Within DFT-HSE06, TiO2-II (space group Pbcn) (-2% uniaxial strain along [010]) is found to have a theoretical smallest direct gap of 4.112 eV. In the lab, unstrained TiO2 (anatase, I41/amd) shows a smallest direct gap of 3.98 eV (experiment quoted from earlier work).
Within r2SCAN+rVV10, CuInSn2 (space group P-6m2) (remark: doubtful) is found to have a density of states within about 0.2 eV of the Fermi level of 0.397 states/eV per atom.
Within AM05, rhombohedral Cu3AgO2 (space group R-3m) (remark: without LO-TO splitting) is found to have a top optical phonon of 608 cm-1.
Within DFT-r2SCAN, TiAlO3 (space group R3c) is found to have a theoretical band gap of 0.00 eV.
Within DFT (LDA), tetragonal NbLaC2 (space group P4/mmm) is found to have a density of states within about 0.2 eV of the Fermi level of 0.228 states/eV per atom and a mean Fermi velocity of 4.444 10⁵ m/s.
Within DFT-PBE, trigonal Sn2Ta2S6TeSe (space group P3m1) is found to have a density of states within about 0.4 eV of the Fermi level of 0.363 states/eV per atom.
Within DFT-PBE, CuInAl4S8 (space group R3m) (-1.5% biaxial strain in the (11-20) plane) is found to have an energy relative to the unstrained cell of 4.539 meV/atom and a mean in-plane stress, positive in tension of -2.525 GPa.
hexagonal ZnSnS2 (space group P-6m2) (lattice fixed to that of PbZnS2) was studied in DFT (LDA), where its mean electron mass equals 0.55 m_e.
monoclinic TiGe3O8 (space group C2/m) was studied in MACE-MPA-0 (machine-learned potential), where its energy of formation equals -2.12 eV/atom.
Within TPSS, monoclinic MnGeS2 (space group C2/m) (remark: doubtful: it includes the strain energy of another functional's geometry) is found to have an energy of formation of -0.40 eV/atom.
monoclinic AlInSc2N4 (space group P2/m) was studied in DFT (LDA), where its volume equals 10.6 Å³/atom.
Within DFT-PBEsol, HfVTi2O8 (space group Cmmm) (+1.6% uniaxial strain along [100]) is found to have a largest spin moment on one atom of 0.861 μB, an energy relative to the unstrained cell of 3.090 meV/atom and a uniaxial stress, positive in tension of 6.049 GPa.